Calculated properties

Sn₂VSe₃Te₃ (P3m1, trigonal)
functional: DFT (LDA)
magnetization M: 0.00 Bohr magnetons per atom

Hf₂ZrTiN₄ (P2/m, monoclinic), +2% biaxial strain in (100), no Poisson relaxation
functional: MACE-MPA-0 (machine-learned potential)
strain-induced change in total energy: 16.63 meV/atom
mean in-plane stress σ_∥ (positive = tensile): 11.20 GPa

Fe₂CoNi₅ (Pmmm, orthorhombic)
functional: SevenNet-0 (machine-learned potential)
softest optical mode frequency at q = 0 (negative if unstable): 127.1 cm⁻¹

IrCo₂Ni (P4/mmm, tetragonal)
functional: DFT-PBEsol
remark: not the ground state
calculated bandgap energy: 0.00 eV

fluorite-type PtAl₂
functional: WC
cell volume per atom: 17.4 Å^3/atom
lab value: volume = 17.20 Å³/atom (diffraction)

Zn₅S₄Se (I4̄m2, tetragonal), -2.4% (001) biaxial strain
functional: Stillinger-Weber (force field)
cell volume per atom: 20.1 Å^3/atom

SnZnO₂ (P2₁/m, monoclinic)
functional: HSE06@PBE
calculated smallest direct gap: 2.228 eV

Hg₆ZnSeTe₆ (R3m, rhombohedral), +1% (0001) biaxial strain
functional: DFT-PBE
cell volume per atom: 35.5 Å^3/atom

Y2GaAlN4 (Cm)
functional: HSE06@PBE
calculated bandgap energy: 2.41 eV

PdAuSn₄Sb₄ (C222, orthorhombic), under uniaxial strain of -1.2% in the [010] direction
functional: DFT-PBEsol
cell volume per atom: 24.6 Å^3/atom

La₂PN (P4/mmm, tetragonal)
functional: PET-OMat-S (machine-learned potential)
elastic modulus C44: 40.71 GPa

L11 NiCu
functional: PET-OMat-S (machine-learned potential)
E − E(P4/mmm): -31.19 meV/atom

CsAlO₂ (Fd3̄m, cubic)
functional: DFT-PBE
electron effective mass: 0.34 m₀

cubic LaH₂
functional: PET-OMat-S (machine-learned potential)
cell volume per atom: 15.1 Å^3/atom
lab value: volume = 15.00 Å³/atom (diffraction)

Sn₃P₂S₃ (P6̄2m, hexagonal)
functional: PET-OMat-S (machine-learned potential)
softest optical mode frequency at q = 0 (negative if unstable): -101.4 cm⁻¹

TiTaSiGe (Pmmn, orthorhombic), -1.2% (100) biaxial strain
functional: MACE-MPA-0 (machine-learned potential)
cell volume per atom: 15.7 Å^3/atom